DFT results

Crystal	Symmetry	System	Theory	Remark	Result	observed
anhydrite (calcium sulfate)	-	ε_[100] = +0.8%, uniaxial	MACE-MPA-0 (machine-learned potential)	-	volume 13.3 Å³/atom	unstrained CaSO4 (Cmcm): volume 12.76 Å³/atom (diffraction)
In$_{2}$GaN$_{3}$	#8	-	PBEsol	-	volume 14.0 Å³/atom	-
FeGeSi	Fmmm	-1.5% biaxial strain in the (001) plane	PBEsol	-	lattice constant a 4.715 Å; lattice constant b 7.874 Å; lattice constant c 8.146 Å; density 6.877 g/cm³; mean distance to the nearest neighbour 2.414 Å; shortest distance from Ge to its first shell of neighbours 2.463 Å	-
Ni$_{4}$CuIn$_{5}$	#83	-	PBEsol	-	density of states within about 0.2 eV of the Fermi level 0.366 states/eV per atom	-
Ta$_{3}$VS$_{10}$	#99	-	r2SCAN	-	density of states within about 0.4 eV of the Fermi level 0.363 states/eV per atom; spin polarisation near the Fermi level 39.72 %; largest spin moment on one atom 1.348 μB	-
silicon dicarbide	#164	(0001) in-plane biaxial strain of -0.5%	non-SCC DFTB (tight binding)	without LO-TO splitting	top optical phonon 1168 cm-1	-
MgCrB$_{3}$O$_{7}$	#67	-	r2SCAN	-	net moment 0.00 μB/atom	-
cubic perovskite CaNbO$_{3}$	#221	-	PBEsol	-	lowest optical phonon at the zone centre (negative if imaginary) -87.48 cm⁻¹	-